| Crystal | Space group | System | Method | Remark | Result | lab value |
|---|---|---|---|---|---|---|
| CeCoNiSb2 | P4/nmm | - | SevenNet-l3i5 (machine-learned potential) | - | E_f -0.58 eV atom⁻¹ | - |
| Ta4V3CrFe4 | P2/m | - | PBEsol | - | volume 13.3 Å³ per atom | - |
| A15 V3Au | Pm-3n | - | LDA | - | volume 13.6 Å³ per atom | V3Au (Pm-3m): volume 15.57 Å³/atom (diffraction) |
| SrAl2HfO6 | P-6m2 | - | PET-OMat-S (machine-learned potential) | - | volume 13.6 Å³ per atom | - |
| NbZrInAl | P4mm | - | LDA | - | electronic density of states near the Fermi level (within about 0.2 eV) 0.532 states/eV per atom | - |
| Ge2TeS3 | C2 | +1% [010] uniaxial strain | PET-OMat-S+D3(BJ) (machine-learned potential) | - | volume 25.9 Å³ per atom | - |
| Sb4Te2S | R-3m | - | rVV10 | - | volume 31.7 Å³ per atom | - |
| Ta2Co2Al | P4/mbm | +3% equibiaxial strain in (001), other strain components zero | MS-B86bl | - | half-trace of the in-plane stress tensor (compression negative) 11.67 GPa | - |
| MoWCo3 | Cc | - | r2SCAN | - | E_f 0.25 eV atom⁻¹ | - |
| RbKHgSb | P-6m2 | - | r2SCAN | - | E_f -0.36 eV atom⁻¹ | - |
| Ag4Hg2Sn2SeS3Te4 | Cm | - | PBEsol | - | volume 28.6 Å³ per atom | - |
| RbNaBi2Ti4O12 | Amm2 | - | r2SCAN | - | E_f -2.67 eV atom⁻¹ | - |
| MoVTe4 | P-3m1 | +2% biaxial strain in the (0001) plane, other dimensions held | r2SCAN+rVV10 | - | electronic density of states near the Fermi level (within about 0.4 eV) 0.232 states/eV per atom; degree of spin polarisation around EF 40.32 %; maximum local spin moment 1.284 μB; energy relative to the unstrained structure 8.941 meV per atom; half-trace of the in-plane stress tensor (compression negative) 2.621 GPa | - |
| MnCoP | P-62m | - | SevenNet-l3i5 (machine-learned potential) | - | C44 100.4 GPa; Poisson's ratio from the Hill-averaged bulk and shear moduli 0.273; longitudinal sound speed in the polycrystalline material 5.562 km/s; transverse wave speed cT in a polycrystalline solid 3.108 km/s; elastic-constant Debye temperature TD 459.4 K | - |
| LaZrNi2Ge2 | P-3m1 | - | MACE-MPA-0 (machine-learned potential) | - | GH 53.42 GPa; VRH Young's modulus 136.3 GPa; C11 206.6 GPa; C12 72.02 GPa; C13 57.60 GPa; C33 141.9 GPa | - |
| La3ZnN | P4/mmm | - | PBEsol | without LO-TO splitting | highest phonon wavenumber at q = 0 (without LO–TO splitting) 369 cm^-1 | - |